DFT results

Within r2SCAN, Bi14SnTcAs8S12 (space group Pm) is found to have a formation energy of -0.18 eV/atom.
ScCuSrS3 (space group No. 63) was studied in r2SCAN, where its formation energy equals -1.86 eV/atom.
tetragonal potassium niobium oxide was studied in HSE06, where its formation energy equals -2.59 eV/atom. Experimentally, KNbO3 (orthorhombic perovskite, Amm2) has a formation enthalpy of -1336 kJ/mol (powder, 298 K, oxide melt solution calorimetry with thermochemical cycle).
chalcopyrite lithium aluminum ditelluride was studied in r2SCAN, where its formation energy equals -0.86 eV/atom.
PtNi2Co3 (space group No. 5) was studied in r2SCAN, where its formation energy equals -0.05 eV/atom.
Ti2ScZn6O4N5 (space group No. 36) was studied in HSE06, where its formation energy equals -1.33 eV/atom.
Al3In3Zn4Sb2N12 (space group No. 1) was studied in r2SCAN+rVV10, where its formation energy equals -0.45 eV/atom.
molybdenum dinitride (MoN2) (space group No. 227) was studied in r2SCAN+rVV10, where its formation energy equals -0.08 eV/atom.
Be3SeS2 (space group No. 36) was studied in HSE06, where its formation energy equals -1.09 eV/atom.
Zr4Sc2GeSe12 (space group No. 12) was studied in r2SCAN, where its formation energy equals -1.51 eV/atom.
Within r2SCAN+U+rVV10, Ti4CaO8 (space group No. 2) is found to have a formation energy of -3.23 eV/atom.
Within r2SCAN, AlRe4Ta3 (space group No. 139) is found to have a formation energy of -0.40 eV/atom.